Simulation summary

* Al2LaO6Y in P-3m1, #164, lattice fixed to that of LaScAl2O6: DFT (PBEsol) calculated E_gap 3.6 eV
* simple cubic Si: DFT (PBEsol) density of states within about 0.2 eV of the Fermi energy 0.425 states/eV per atom, average electron speed at the Fermi level 13.38 10⁵ m/s
* Cu2MnGeS4 in Pmn21, +3% shear strain between [001] and [100]: DFT (PBE) calculated E_gap 0.3 eV [measured: Cu2MnGeS4 (Pmn21): optical gap 2.21 eV (from a fit that takes the gap as direct, at an unstated temperature, by diffuse reflectance, on a powder)]
* GeO6PbTi2 in P4mm, #99: MACE-MPA-0 (machine-learned potential) formation energy -2.4 eV per atom
* ordered GeSe0.5Te0.5, nanosheet: r2SCAN+rVV10 E_vac − E_VBM 4.3 eV
* ordered W0.5Mo0.5Co3 in P-6m2, #187, [11-20] axis strained uniaxially by -1%: DFT (PBE) density of states within about 0.2 eV of the Fermi energy 0.722 states/eV per atom, spin polarisation in the vicinity of the Fermi level -13.37 %, maximum local spin moment 0.386 Bohr magnetons, strain-induced change in total energy 1.524 meV/atom, uniaxial normal stress (compression negative) -3.982 GPa
* O3SiZn in Imm2, #44, [010] axis strained uniaxially by -1%: PET-OMAD-S (machine-learned potential) strain-induced change in total energy 0.845 meV/atom, uniaxial normal stress (compression negative) -3.027 GPa
* NaCl-type GaN, under biaxial strain of -1.5% in the (001) plane: PW91 calculated E_gap 0.3 eV [measured: unstrained GaN (wurtzite, P63mc): band gap 3.42 eV]
* Br6CrV, nanosheet, lattice fixed to that of VCrCl6: DFT (PBEsol) avg. NN distance rNN 2.458 Å, distance between the outermost atomic planes 2.960 Å, average Br-site bond length (2 nearest neighbors) 2.466 Å
* Mg3HgSeTe3 in R3m, on the lattice of Cd3HgSeTe3: DFT (PBEsol) avg. NN distance rNN 2.757 Å, average Mg-site bond length (4 nearest neighbors) 2.777 Å
* CoNiAl2 in P4/mmm: DFT (r2SCAN) V/N 12 A^3/atom
* TlAlPAs in Pmn21: PET-OMat-S (machine-learned potential) (remark: without LO-TO splitting) highest Γ-point phonon frequency 392 cm^-1
* La2NiO6Sn in P21/c, #14, ferromagnetic (001) planes stacked antiferromagnetically: vdW-DF-C09 maximum local spin moment 1.521 Bohr magnetons
* MgSn4O5 in P63mc: DFT (PBEsol) harmonic mean of the directional hole effective masses 1.643 m0
* LaTaO4 in Cmc21, +1.2% biaxial strain in the (001) plane: DFT (PBEsol) strain-induced change in total energy 2.534 meV/atom, average in-plane stress (tensile positive) 2.800 GPa
* MnSe in P63/mmc, #194, at 4 GPa: DFT (PBEsol) (remark: not the ground state) minimum optical phonon frequency ω_min at the Γ point (imaginary modes negative) 154.0 cm^-1
* B2 YZn: DFT (LDA) V/N 21 A^3/atom [measured: volume 22.90 Å³/atom (diffraction)]
* FeSb2 in Pnnm, #58: DFT (LDA) (remark: doubtful) density of states within about 0.2 eV of the Fermi energy 0.554 states/eV per atom
* B12EuGd in Fm-3m, #225: PBE+U formation energy -0.4 eV per atom
* GePbSe3 in R3m, #160: rev-vdW-DF2 density of states within about 0.2 eV of the Fermi energy 0.459 states/eV per atom
* CoRu in R-3m, #166: DFT (PBEsol) (remark: not the ground state) density of states within about 0.2 eV of the Fermi energy 1.389 states/eV per atom, average electron speed at the Fermi level 4.023 10⁵ m/s
* MnPd in R-3m, #166: DFT (PBE) (remark: not the ground state) ρ 8.793 g/cm^3, avg. NN distance rNN 2.698 Å, lattice parameter a 2.876 Å, unit-cell edge length c 12.76 Å, average Mn-site bond length (12 nearest neighbors) 2.787 Å
* Hf2SSe3 in P3m1: r2SCAN+rVV10 (remark: without LO-TO splitting) highest Γ-point phonon frequency 307 cm^-1
* hexagonal diamond Sn in P63/mmc, #194: GFN1-xTB (tight binding) V/N 35 A^3/atom [measured: Sn (I41/amd): volume 27.05 Å³/atom (diffraction)]
* Co3Cu5 in P2/m: SevenNet-0 (machine-learned potential) isotropic shear modulus μ (Hill approximation) 46.40 GPa, VRH-averaged elastic modulus E 127.2 GPa, Poisson's ratio (Voigt–Reuss–Hill average) 0.370, longitudinal wave velocity of the polycrystalline aggregate 5.028 km s⁻¹, vt (polycrystal) 2.281 km s⁻¹, θD from the mean sound velocity 339.1 K
* In2N5Sc2Y in Cmmm, #65: HSEsol (remark: doubtful: it includes the strain energy of another functional's geometry) ΔE relative to the I4mm configuration 3.258 meV/atom
* B2Fe2Zn in Cmmm, #65: DFT (r2SCAN) density of states within about 0.2 eV of the Fermi energy 0.560 states/eV per atom, spin polarisation in the vicinity of the Fermi level -19.83 %, maximum local spin moment 1.581 Bohr magnetons
* BN in P63/mmc, #194, under biaxial strain of +3.6% in the (0001) plane: DFT (r2SCAN) calculated E_gap 3.9 eV [measured: unstrained BN (hexagonal (α-BN), P63/mmc): band gap 6.0 eV (approximate)]
* Li2N2Th in P-3, #147, at 6 GPa: HSE06+D4 calculated smallest valence-to-conduction band gap at the same k-point 3.405 eV
* InGaTe2 in P-6m2: HSE06@PBE calculated E_gap 0.6 eV
* BaCa3O in Pm-3m, #221: DFT (PBEsol) ρ 3.113 g/cm^3, avg. NN distance rNN 2.850 Å, lattice parameter a 5.264 Å, average Ba-site bond length (12 nearest neighbors) 3.723 Å
* ordered Ge0.5Si2.5N4 in I-4, #82, under biaxial strain of +3% in the (110) plane: HSE06@PBE calculated smallest valence-to-conduction band gap at the same k-point 4.530 eV